First-principles data

When Sc2BaSnO6 (R3) is calculated with MACE-MPA-0 (machine-learned potential), the atomic volume is 13.9 Å^3/atom. When Al2BP3 (I-4m2) (+4.5% shear strain between [001] and [110]) is calculated with LDA, the calculated E_g is 0.64 eV. When NiWO4 (P2/c) (+1.5% biaxial strain in the (010) plane, other dimensions held) is calculated with MACE-MPA-0 (machine-learned potential) (remark: not the ground state; without LO-TO splitting), the highest optical phonon frequency at Γ is 815 cm^-1. In the lab, unstrained NiWO4 (wolframite, monoclinic P2/c) shows a highest zone-centre phonon of 890 cm⁻¹ (powder, Raman spectroscopy). When ordered Zn0.5Cd0.5AlGaO4 (C2/m) is calculated with r²SCAN+D3(BJ) (remark: doubtful), the directionally averaged hole effective mass (harmonic mean) is 1.494 m₀. We ran GW (G0W0 from r²SCAN) on calcium magnesium oxide (CaMgO2) (P4/nmm) and found that its calculated min. direct gap is 5.278 eV. We ran r2SCAN on GaAuBi2 (R3m) (at 3 GPa) and found that its atomic volume is 30.2 Å^3/atom. We ran MACE-MPA-0+D3(BJ) (machine-learned potential) on CsPSO2 (Immm) and found that its heat of formation is -1.77 eV/atom. We ran MS1 on ordered Sr0.5Ca0.5Sc2O4 (F-43m) and found that its directionally averaged hole effective mass (harmonic mean) is 1.655 m₀ and its ΔE_mix vs. Fd-3m CaSc2O4 and Fd-3m SrSc2O4 is 3.308 meV per atom.